{"compound": "KTP-type RbTiPO5", "system": "at 10 GPa", "method": "r2SCAN meta-GGA", "volume [Å³ per atom]": 13, "experimental value": "RbTiPO5 (Pna21) at ambient pressure: volume = 13.91 Å³/atom (293 K, diffraction)"}
{"compound": "Ho2NdNiAl11", "space_group": "Imm2", "method": "DFT (PBE)", "volume [Å³ per atom]": 19}
{"compound": "CaAgBi", "space_group": "P6_3/mmc", "method": "SevenNet-0 (machine-learned potential)", "remark": "doubtful: it relaxed to a cell whose proportions differ from the given one's by over 8%", "volume [Å³ per atom]": 27}
{"compound": "C7H5N3S6", "space_group": "P-1", "method": "DFT-LDA", "volume [Å³ per atom]": 12}
{"compound": "Ba3SrNi4O8", "space_group": "Imm2", "system": "+0.5% uniaxial strain along [001]", "method": "rigid-ion Morse (force field)", "remark": "doubtful: it relaxed to a cell whose proportions differ from the given one's by over 8%", "volume [Å³ per atom]": 17}
{"compound": "NbMo3SSe7", "space_group": "Pm", "method": "GFN1-xTB (tight binding)", "remark": "doubtful: it relaxed to a cell whose proportions differ from the given one's by over 8%", "volume [Å³ per atom]": 19}
{"compound": "TmMn2Ge2", "space_group": "I4/mmm", "system": "-3% biaxial strain in the (110) plane", "method": "DFT (PBEsol)", "volume [Å³ per atom]": 15}
{"compound": "Co7Ni2Cu", "space_group": "P3m1", "system": "-2.4% uniaxial strain along [0001]", "method": "CHGNet 0.3.0 (machine-learned potential)", "volume [Å³ per atom]": 11}
{"compound": "Li2HSbS4", "space_group": "P1", "method": "MACE-MPA-0 (machine-learned potential)", "volume [Å³ per atom]": 22}
{"compound": "Sr6AsP2At3", "space_group": "C2/m", "system": "C2/m order with 33% unlike pairs", "method": "DFT (PBEsol)", "volume [Å³ per atom]": 35}
{"compound": "V2CrMo3Mn6", "space_group": "I4mm", "method": "DFT (PBEsol)", "volume [Å³ per atom]": 12}
{"compound": "WAu5", "space_group": "P-62m", "system": "+1.2% biaxial strain in the (0001) plane", "method": "PET-OMAD-S (machine-learned potential)", "volume [Å³ per atom]": 17}